Simulation summary

| Crystal | Symmetry | Case | lab value | Theory | ΔE_f [eV/atom] |
|---|---|---|---|---|---|
| CoLiO₂ | Pna2₁ | - | CoLiO2 (R-3m): formation enthalpy -678.1 kJ/mol (powder, 298 K, high-temperature oxide melt drop solution calorimetry) | r²SCAN | -1.6 |
| Pa₂O₅ | P6₃/mmc | no spin | - | r2SCAN+U | -4.0 |